Compound & Symmetry & Case & Functional & Remark & Result & experimental value \\
\hline
rhombohedral GeSe & R3m & (11-20) surface, 11.7 Å film & PBEsol & - & ionization energy 4.8 eV & GeSe (orthorhombic layered, Pnma): ionisation energy 5.48 eV (XPS) \\
TiPtSi & #62 & (010) surface plane, 9.4 Å film & optB88-vdW & doubtful: it includes the strain energy of another functional's geometry & E_surf 2.4 J/m^2 & - \\
W2MoS5Se & Cm & sheet, 1 layer & PBE+D3(BJ) & - & calculated direct gap Eg,dir 1.734 eV & - \\
Ta2Nb3WC6 & C2/m & (100) surface, 4.7 Å film & r2SCAN & - & mean density of states in a window of roughly ±0.2 eV centred on EF 0.560 states/eV per atom & - \\
epsilon-Ti2N & P42/mnm & (001) surface, 9.1 Å film & WC & doubtful: it includes the strain energy of another functional's geometry & E_surf 2.9 J/m^2 & - \\
Hf2ZrSe6 & #12 & two-dimensional (2D) nanosheet, 2 layers & PBE+D3(BJ) & - & ionization energy 5.5 eV & - \\
HfSiC2 & #156 & aluminum incorporated on the silicon sublattice (Al_Si) (site 2 of 2), 1 in 8 & vdW-DF-cx & doubtful: it includes the strain energy of another functional's geometry & substitution energy E_sub 1.0 eV & - \\
BiSbSe3 & #160 & - & PBE+D3(BJ) & - & average volume per atom 27 Å3/atom & - \\